Experiment gives bulk Te (P3221) a band gap of 0.32 eV. PBE gives a (10-11)-oriented surface of trigonal tellurium (11.6 Å thick) a computed band gap of 0.00 eV.

As measured, bulk GaAs (F-43m) has a band gap of 1.42 eV (298 K, direct). HSE06@PBE gives a (110)-oriented surface of gallium arsenide (GaAs) (12.1 Å thick) a computed band gap of 1.53 eV.

Measurements on bulk LaH3 (Fm-3m) find an optical gap of 1.87 eV. PBE+D3(BJ) gives a (110)-oriented surface of cubic lanthanum trihydride (11.7 Å thick) a computed band gap of 0.68 eV.

MS2 gives TiNbSi4 (P21/m) a computed band gap of 0.00 eV.

PBE gives SnSi<sub>2</sub>Ge<sub>3</sub> (I-4m2, #119) (remark: doubtful: the gap is so narrow that the bands may be crossed or inverted) a computed band gap of 0.14 eV.

Experimentally, ZrS2 (P-3m1) has a band gap of 1.82 eV. optB88-vdW gives zirconium disulfide (ZrS<sub>2</sub>) (Pca2<sub>1</sub>, #29) a computed band gap of 0.98 eV.

HSE06@PBE predicts that the (001) surface of orthorhombic BaI2 (Pnma) (16.3 Å film) has a computed band gap of 4.57 eV.

LAK gives a (0001)-oriented surface of 4H-germanium (d<sub>slab</sub> = 6.7 Å, hydrogen termination) a computed band gap of 1.16 eV.

PBE+D3(BJ) predicts that In<sub>4</sub>Al<sub>4</sub>S<sub>3</sub>Se<sub>5</sub> (Pm, #6) has a computed band gap of 1.13 eV.

Experiment gives bulk SiO2 (amorphous, fused silica) a band gap of 9.0 eV (298 K). PBE+D3 predicts that the (001) surface of alpha-cristobalite SiO2 (P41212) (5.3 Å film) has a computed band gap of 3.62 eV.

rev-vdW-DF2 gives a sheet of SnGe3Se4 (P21/m) (2 layers) a computed band gap of 0.90 eV.

PBEsol predicts that a (11-20)-oriented surface of ordered Sn<sub>0.25</sub>Si<sub>0.75</sub> (P3m1, #156) (d<sub>slab</sub> = 4.0 Å, hydrogen termination) has a computed band gap of 2.67 eV.

PBE predicts that InGaAl4P6 (P3m1) has a computed band gap of 1.18 eV.

LDA gives a freestanding sheet of TiMoS<sub>4</sub> (Cm, #8) (1-layer) a computed band gap of 0.00 eV.

HSE06@PBE predicts that SnMgO<sub>2</sub> (P2<sub>1</sub>/m, #11) has a computed band gap of 2.60 eV.

HSE06 gives a (11-20)-oriented surface of TiSiC<sub>2</sub> (P6<sub>3</sub>mc, #186) (8.0 Å thick) a computed band gap of 1.64 eV.